DFT-LDA predicts that Kr (space group P63/mmc, #194) (at 2 GPa) has a volume of 32 Å³/atom.
r2SCAN meta-GGA predicts that Mo4WAl (space group C2/m) (+2% biaxial strain in the (001) plane, other dimensions held) has a mean nearest-neighbor separation of 2.716 angstrom, a min. Mo–1NN distance of 2.685 angstrom and a d_max from Mo to its first coordination shell of 3.279 angstrom.
HSE12 predicts that C2TcU (space group Pnma, #62) (+1.5% shear strain between [001] and [100]) has a calculated energy band gap of 0.0 eV.
r2SCAN meta-GGA gives Lu4O14Sn3Zr (space group R-3m, #166) a hole effective mass m_h* harmonically averaged over directions of 1.106 m_e.
TASK gives GaNF (space group C2/m) a calculated energy band gap of 3.8 eV.
DFT-LDA gives Bi3Sb2Te2 (space group C2/m, #12) (remark: doubtful: it includes the strain energy of another functional's geometry) a formation energy per atom of 0.0 eV/atom.
DFT (PBEsol) predicts that Te4Ti2V (space group P-1, #2) (+2.4% biaxial strain in the (001) plane, other dimensions held) has a mean nearest-neighbor separation of 2.727 angstrom, a min. Ti–1NN distance of 2.704 angstrom and a d_max from Ti to its first coordination shell of 2.959 angstrom.
mTASK predicts that Cd3SSe5Zn3 (space group P3m1, #156) has a CBM effective mass of 0.18 m_e.
HSE12s predicts that Pd6Ta7 (space group R-3m, #166) has a N(E) within ~0.4 eV of E_F of 0.701 states/eV per atom.
r2SCAN meta-GGA gives CaZn (space group Cmcm, #63) an a-axis length of 4.211 angstrom, a lattice constant b of 11.17 angstrom, a length of lattice vector c of 4.453 angstrom, a theoretical density of 3.343 g cm⁻³, a mean nearest-neighbor separation of 2.855 angstrom and a shortest distance between zinc and a neighbouring atom of 2.598 angstrom. Experiment gives it a = 4.202, b = 11.61, c = 4.442 Å (quoted from ICSD entry 58944, on the paper's own axes) and a density of 3.23 g/cm³ (CrB type, X-ray density, X-ray diffraction).
PET-OMat-S (machine-learned potential) predicts that In2Mg3N8P2Zn (space group P1, #1) has a volume of 12 Å³/atom.
PBEsol+DMFT gives HfIrMnRh (space group F-43m, #216) a largest long-lived d-shell local moment in the paramagnetic state of 4.012 μ_B and a largest instantaneous d-shell magnetic moment of 4.105 μ_B.
HSE06+D3 predicts that C10H6Se2 (space group P-1, #2) has a CBM effective mass of 1.44 m_e.
PET-MAD-S 1.6 (machine-learned potential) predicts that RbKZnTe (space group F-43m) (on the lattice of RbKHgTe) has a Hill-averaged shear modulus G_H of 8.20 GPa, a VRH Young's modulus of 20.83 GPa, an elastic constant C11 of 23.03 GPa, an elastic constant C12 of 11.09 GPa, an elastic constant C44 of 10.15 GPa and a ν_VRH of 0.270.
PET-MAD-S 1.6 (machine-learned potential) gives HgMg2Te4Zn (space group Pmm2, #25) a configurational energy (Pm ordering taken as zero) of 1.653 meV atom⁻¹.
HSE06+BSE gives ilmenite-type ZnGeO3 (space group R-3) a reflectance (589 nm) of 11.38 % and a RI at 589 nm of 2.018.
HSE06 hybrid DFT predicts that Al5AsN3P (space group Imm2, #44) (-1% biaxial strain in the (010) plane) has a calculated E_g^dir of 0.902 eV.
HSE06 hybrid DFT predicts that Ge4HfNi4Zr2 (space group Immm, #71) (-0.5% uniaxial strain along [100]) has a N(E) within ~0.4 eV of E_F of 0.298 states/eV per atom, a strain-induced change in total energy of 0.282 meV atom⁻¹ and a uniaxial normal stress (compression negative) of -1.220 GPa.
DFT (PBEsol) gives CsKNaAs (space group P-3m1) a theoretical density of 3.161 g cm⁻³, a mean nearest-neighbor separation of 3.329 angstrom, an a-axis length of 5.344 angstrom, a length of lattice vector c of 11.47 angstrom and a mean distance between the arsenic site and the 3 closest atoms of 3.087 angstrom.
r2SCAN+D3(BJ) predicts that C3H6N8 (space group P-1, #2) (at 1 GPa) has a lowest optical-branch frequency at the BZ center (negative for an imaginary mode) of 57.79 cm-1.
PET-OMAD-S (machine-learned potential) gives VMo3B4 (space group Pm) a volume of 10 Å³/atom.
DFT (PBEsol) gives NpP (space group P63/mmc, #194) a formation energy per atom of -0.5 eV/atom.
r2SCAN meta-GGA gives PuRu (space group Pm-3m, #221) (+2.4% uniaxial strain along [110], other dimensions held) (remark: doubtful) a lowest optical-branch frequency at the BZ center (negative for an imaginary mode) of 119.2 cm-1.
MACE-MPA-0 (machine-learned potential) predicts that Ta8Ru3In (space group P4/mmm) has an elastic constant C44 of 78.54 GPa, a ν_VRH of 0.386, a polycrystalline P-wave velocity of 4.364 km s⁻¹, a S-wave velocity of the polycrystalline material of 1.879 km s⁻¹ and a Θ_D (elastic) of 243.9 K.
r2SCAN meta-GGA gives AgCuS3Sc2Te (space group Cm, #8) a volume of 24 Å³/atom.
DFT (PBEsol) predicts that Co2O6PdRh (space group R3, #146) (R3 order with 50% unlike pairs) has a formation energy per atom of -0.9 eV/atom.
DFT (PBEsol) gives Ge3Hf2Si (space group C2, #5) a formation energy per atom of -0.6 eV/atom.
MS2 predicts that K2SeSnTe (space group P21/m, #11) has a RI at 589 nm of 2.439, an optical extinction coefficient at a wavelength of 589 nm of 0.434, a RI at 193 nm of 1.258 and an optical extinction coefficient at a wavelength of 193 nm of 1.323.
r2SCAN meta-GGA gives SnV (space group P213, #198) a bulk elastic modulus of 132 GPa.
rev-vdW-DF2 predicts that HfTi3Ge2 (space group P-3m1) (remark: doubtful: the average over energy may be far from the value at the Fermi level itself, and can even change the other way) has a N(E) within ~0.4 eV of E_F of 0.759 states/eV per atom.
DFT (PBEsol) predicts that AcBiCd2O6 (space group R3, #146) (-3.6% biaxial strain in the (0001) plane) has a calculated E_g^dir of 0.849 eV.
TASK gives tetragonal perovskite F3KMn (space group I4/mcm, #140) (remark: not the ground state) a magnetization M of 1.0 Bohr magnetons per atom.